DFT (r2SCAN) run on Mg5Cu in P-62m finished: crystallographic density D_x = 2.603 g/cc, mean distance to the closest neighbouring atom = 2.951 angstrom, lattice constant a = 5.308 angstrom, unit-cell parameter c = 4.838 angstrom, mean distance between the copper site and the 12 closest atoms = 3.004 angstrom
DFT (r2SCAN) run on Br₅IInLaNa₂ in #1 finished: crystallographic density D_x = 3.807 g/cc, mean distance to the closest neighbouring atom = 2.984 angstrom, lattice constant a = 7.603 angstrom, unit-cell edge length b = 7.715 angstrom, unit-cell parameter c = 8.241 angstrom, mean distance between the lanthanum site and the 6 closest atoms = 3.001 angstrom
DFT (r2SCAN) run on As₃Cd₂PPbSi in #1 finished: crystallographic density D_x = 5.689 g/cc, mean distance to the closest neighbouring atom = 2.427 angstrom, lattice constant a = 5.983 angstrom, unit-cell edge length b = 6.017 angstrom, unit-cell parameter c = 7.161 angstrom, average distance between Cd and its 4 nearest neighbours = 2.640 angstrom
hybrid DFT (HSE06) run on Cu₄Te₄Ti in #121 finished: crystallographic density D_x = 6.162 g/cc, mean distance to the closest neighbouring atom = 2.580 angstrom, lattice constant a = 6.006 angstrom, unit-cell parameter c = 12.14 angstrom, average distance between Te and its 5 nearest neighbours = 2.615 angstrom
DFT (r2SCAN) run on IrNi₃Pt₅ in #157 finished: crystallographic density D_x = 17.71 g/cc, mean distance to the closest neighbouring atom = 2.581 angstrom, lattice constant a = 4.716 angstrom, unit-cell parameter c = 6.544 angstrom, mean distance between the platinum site and the 12 closest atoms = 2.732 angstrom
DFT (PBEsol) run on ScTi in #187, 1/1 SL finished: crystallographic density D_x = 3.910 g/cc, mean distance to the closest neighbouring atom = 2.985 angstrom, lattice constant a = 3.081 angstrom, unit-cell parameter c = 4.795 angstrom, average distance between Ti and its 12 nearest neighbours = 3.033 angstrom, average distance between Sc and its 12 nearest neighbours = 3.033 angstrom
DFT (r2SCAN) run on Ag₄PtSn in #12 finished: crystallographic density D_x = 11.66 g/cc, mean distance to the closest neighbouring atom = 2.755 angstrom, lattice constant a = 9.347 angstrom, unit-cell edge length b = 4.348 angstrom, unit-cell parameter c = 5.561 angstrom, lattice angle β of the conventional cell = 110.0 °
DFT (r2SCAN) run on ordered Mg₁.₅Zn₀.₅GeO₄ in #166 finished: crystallographic density D_x = 4.834 g/cc, mean distance to the closest neighbouring atom = 1.864 angstrom, lattice constant a = 5.865 angstrom, unit-cell parameter c = 14.24 angstrom, average distance between Mg and its 6 nearest neighbours = 2.068 angstrom, average distance between Zn and its 6 nearest neighbours = 2.088 angstrom
r2SCAN+D3(BJ) run on TiPt2S6 in C2/m finished: crystallographic density D_x = 5.926 g/cc, mean distance to the closest neighbouring atom = 2.392 angstrom, lattice constant a = 11.57 angstrom, unit-cell edge length b = 3.492 angstrom, unit-cell parameter c = 9.763 angstrom, lattice angle β of the conventional cell = 116.4 °
DFT (PBEsol) run on BiIn₂O₆Sb in #146 finished: crystallographic density D_x = 7.522 g/cc, mean distance to the closest neighbouring atom = 2.115 angstrom, lattice constant a = 5.854 angstrom, average distance between Bi and its 6 nearest neighbours = 2.415 angstrom, average distance between Sb and its 6 nearest neighbours = 2.356 angstrom
DFT (r2SCAN) run on ilmenite-type zinc metastannate finished: crystallographic density D_x = 6.763 g/cc, mean distance to the closest neighbouring atom = 2.030 angstrom, lattice constant a = 5.299 angstrom, mean distance between the tin site and the 6 closest atoms = 2.078 angstrom [measured: a = 5.284, c = 14.091 Å (powder, X-ray diffraction)]
DFT (r2SCAN) run on CaF₆He₂Ti in #225 finished: crystallographic density D_x = 2.482 g/cc, mean distance to the closest neighbouring atom = 2.120 angstrom, lattice constant a = 8.251 angstrom, mean distance between the titanium site and the 6 closest atoms = 1.871 angstrom
DFT (PBEsol) run on FeSSb in #31 finished: crystallographic density D_x = 7.138 g/cc, mean distance to the closest neighbouring atom = 2.310 angstrom, lattice constant a = 3.304 angstrom, unit-cell edge length b = 5.040 angstrom, unit-cell parameter c = 5.859 angstrom, mean distance between the iron site and the 6 closest atoms = 2.378 angstrom [measured: FeSSb (gudmundite, P21/c): density = 6.72 g/cm³ (mineral, specific gravity)]
DFT (r2SCAN) run on ordered Hf₀.₅Zr₁.₅PtN in #156 finished: crystallographic density D_x = 11.49 g/cc, mean distance to the closest neighbouring atom = 2.413 angstrom, lattice constant a = 3.275 angstrom, unit-cell parameter c = 13.54 angstrom, mean distance between the platinum site and the 12 closest atoms = 3.046 angstrom
DFT (r2SCAN) run on lithium phosphate in #121 finished: crystallographic density D_x = 2.515 g/cc, mean distance to the closest neighbouring atom = 1.700 angstrom, lattice constant a = 4.321 angstrom, unit-cell parameter c = 8.191 angstrom, mean distance between the phosphorus site and the 4 closest atoms = 1.547 angstrom [measured: Li3PO4 (lithiophosphate): density = 2.48 g/cm³]
DFT (r2SCAN) run on ordered Mg₂Si₀.₅Ge₀.₅O₄ in #156 finished: crystallographic density D_x = 3.630 g/cc, mean distance to the closest neighbouring atom = 1.802 angstrom, lattice constant a = 5.955 angstrom, unit-cell parameter c = 4.856 angstrom, average distance between Si and its 4 nearest neighbours = 1.648 angstrom, average distance between Ge and its 4 nearest neighbours = 1.769 angstrom
hybrid DFT (HSE06) run on ordered Mg₀.₄Cd₀.₂Zn₀.₄Se in #160 finished: crystallographic density D_x = 4.459 g/cc, mean distance to the closest neighbouring atom = 2.526 angstrom, lattice constant a = 4.162 angstrom, unit-cell parameter c = 51.13 angstrom, mean distance between the selenium site and the 4 closest atoms = 2.553 angstrom
DFT (r2SCAN) run on AgV₃ in #65 finished: crystallographic density D_x = 7.597 g/cc, mean distance to the closest neighbouring atom = 2.549 angstrom, lattice constant a = 3.070 angstrom, unit-cell edge length b = 4.268 angstrom, unit-cell parameter c = 8.697 angstrom, mean distance between the silver site and the 14 closest atoms = 2.898 angstrom
DFT (r2SCAN) run on AsF₈PTl₂ in #5 finished: crystallographic density D_x = 5.016 g/cc, mean distance to the closest neighbouring atom = 1.936 angstrom, lattice constant a = 11.71 angstrom, unit-cell edge length b = 4.701 angstrom, lattice angle β of the conventional cell = 103.6 °, average distance between As and its 4 nearest neighbours = 1.842 angstrom
hybrid DFT (HSE06) run on ordered Cd₀.₂₅Hg₀.₂₅Zn₀.₅Te₀.₇₅Se₀.₂₅ in #8 finished: crystallographic density D_x = 6.164 g/cc, mean distance to the closest neighbouring atom = 2.625 angstrom, lattice constant a = 8.823 angstrom, unit-cell edge length b = 8.791 angstrom, unit-cell parameter c = 6.291 angstrom, lattice angle β of the conventional cell = 90.17 °
r2SCAN+rVV10 run on LiAlSe2 in P-4m2 finished: crystallographic density D_x = 3.552 g/cc, mean distance to the closest neighbouring atom = 2.453 angstrom, lattice constant a = 4.039 angstrom, unit-cell parameter c = 5.498 angstrom, mean distance between the lithium site and the 8 closest atoms = 2.655 angstrom
DFT (r2SCAN) run on AlSeZr in #129 finished: crystallographic density D_x = 5.490 g/cc, mean distance to the closest neighbouring atom = 2.721 angstrom, lattice constant a = 3.705 angstrom, unit-cell parameter c = 8.690 angstrom, mean distance between the aluminum site and the 4 closest atoms = 2.620 angstrom
DFT (r2SCAN) run on TaTiW in #74 finished: crystallographic density D_x = 13.45 g/cc, mean distance to the closest neighbouring atom = 2.751 angstrom, lattice constant a = 5.166 angstrom, unit-cell edge length b = 5.328 angstrom, unit-cell parameter c = 7.406 angstrom, mean distance between the tantalum site and the 16 closest atoms = 3.109 angstrom
DFT (r2SCAN) run on CuLaY in #63 finished: crystallographic density D_x = 5.798 g/cc, mean distance to the closest neighbouring atom = 2.909 angstrom, lattice constant a = 3.946 angstrom, unit-cell edge length b = 18.73 angstrom, unit-cell parameter c = 4.517 angstrom, average first-shell bond length around the Y site = 3.085 angstrom
DFT (r2SCAN) run on AgNi₅ in #47 finished: crystallographic density D_x = 9.490 g/cc, mean distance to the closest neighbouring atom = 2.443 angstrom, lattice constant a = 2.563 angstrom, unit-cell edge length b = 3.433 angstrom, unit-cell parameter c = 7.981 angstrom, average first-shell bond length around the Ni site = 2.511 angstrom
DFT (r2SCAN) run on ordered ZnS₀.₂₅Te₀.₇₅ in #8 finished: crystallographic density D_x = 5.373 g/cc, mean distance to the closest neighbouring atom = 2.491 angstrom, lattice constant a = 13.90 angstrom, unit-cell edge length b = 4.206 angstrom, unit-cell parameter c = 7.267 angstrom, lattice angle β of the conventional cell = 100.2 °
DFT (r2SCAN) run on Nb₃W in #223 finished: crystallographic density D_x = 10.81 g/cc, mean distance to the closest neighbouring atom = 2.686 angstrom, lattice constant a = 5.218 angstrom, average distance between W and its 12 nearest neighbours = 2.917 angstrom, average distance between Nb and its 12 nearest neighbours = 3.005 angstrom
DFT (r2SCAN) run on C₂Ta₃Ti in #6 finished: crystallographic density D_x = 12.50 g/cc, mean distance to the closest neighbouring atom = 2.168 angstrom, lattice constant a = 4.930 angstrom, unit-cell edge length b = 3.090 angstrom, unit-cell parameter c = 5.361 angstrom, lattice angle β of the conventional cell = 90.33 °
DFT (r2SCAN) run on ordered In₀.₅Ga₀.₅Sb₀.₅As₀.₅ in #9 finished: crystallographic density D_x = 5.553 g/cc, mean distance to the closest neighbouring atom = 2.566 angstrom, lattice constant a = 8.671 angstrom, unit-cell edge length b = 8.670 angstrom, unit-cell parameter c = 7.424 angstrom, lattice angle β of the conventional cell = 125.2 °
DFT (r2SCAN) run on hcp silver, biaxial ε_∥ = +2%, (11-20) plane finished: crystallographic density D_x = 10.11 g/cc, mean distance to the closest neighbouring atom = 2.842 angstrom, shortest Ag–X distance (X in the first shell) = 2.842 angstrom, longest Ag bond length in the first coordination shell = 2.967 angstrom, ε_⊥ (normal to the (11-20) plane) = -1.523 % [measured: unstrained Ag (Fm-3m): density = 10.5 g/cm³ (pure)]
DFT (r2SCAN) run on NiPtY₂ in #123 finished: crystallographic density D_x = 8.877 g/cc, mean distance to the closest neighbouring atom = 2.962 angstrom, lattice constant a = 3.424 angstrom, unit-cell parameter c = 6.886 angstrom, mean distance between the platinum site and the 8 closest atoms = 2.990 angstrom
DFT (r2SCAN) run on ZnIn2S2Te2 in P1 finished: crystallographic density D_x = 4.992 g/cc, mean distance to the closest neighbouring atom = 2.484 angstrom, lattice constant a = 5.716 angstrom, unit-cell edge length b = 5.979 angstrom, unit-cell parameter c = 7.169 angstrom, average distance between Te and its 3 nearest neighbours = 2.751 angstrom